Calculated properties

## GeMgO3 ilmenite
DFT-PBE results
ρ: 4.769 g/cm3
average nearest-neighbor distance: 1.921 Å
lattice parameter along the a axis: 5.011 Å
unit-cell edge length c: 13.93 Å
mean distance d_avg of the 6 nearest atoms from the Ge site: 1.933 Å
measured: density 4.97 g/cm³ (ilmenite), a = 4.94, c = 13.76 Å (hexagonal, single crystal)

## O2Ti [Fd-3m, cubic]
DFT-PBE results
calculated band gap: 3.3 eV
measured: O2Ti (TiO2(B)): band gap 3.0 eV (n-type)

## AgCuIn4 [I422, tetragonal], ε_[001] = +1%, uniaxial
DFT-r2SCAN results
avg. transverse strain εT: -0.370 %

## cubic perovskite MgO3Ti
SevenNet-l3i5 (machine-learned potential) results
longitudinal wave speed cL in a polycrystal: 9.156 km/s
polycrystalline shear wave velocity: 4.853 km/s
elastic Debye temperature θD: 718.7 K
measured: MgO3Ti (R-3): Debye temperature 687 K (from elastic constants, from the density and sound velocities measured by Liebermann); MgO3Ti (ilmenite structure, R-3): longitudinal speed of sound 8.38 km/s (polycrystal), transverse speed of sound 4.49 km/s (polycrystal)

## ordered In0.5Ga0.5Se0.5Te0.5 [R3m, rhombohedral]
PBE+D3(BJ) results
lowest zone-center optical phonon frequency (negative if imaginary): 43.05 cm⁻¹

## GeScInSe4 [I-4m2], +2% biaxial strain in the (001) plane
PET-MAD-S 1.6 (machine-learned potential) results
strain energy: 8.104 meV per atom
avg. in-plane stress (+ = tension): 2.552 GPa

## AlN8Sc6Y [C2/m, monoclinic], +1.6% strain along [001], no Poisson relaxation
PET-OMAD-S (machine-learned potential) results
strain energy: 3.347 meV per atom
σ (uniaxial, tension positive): 5.757 GPa

## layered perovskite O4Sr2V
DFT-r2SCAN results
DOS near EF (about ±0.2 eV): 0.283 states/eV per atom
near-EF spin polarization: 97.24 %
largest on-site spin moment: 0.998 Bohr magnetons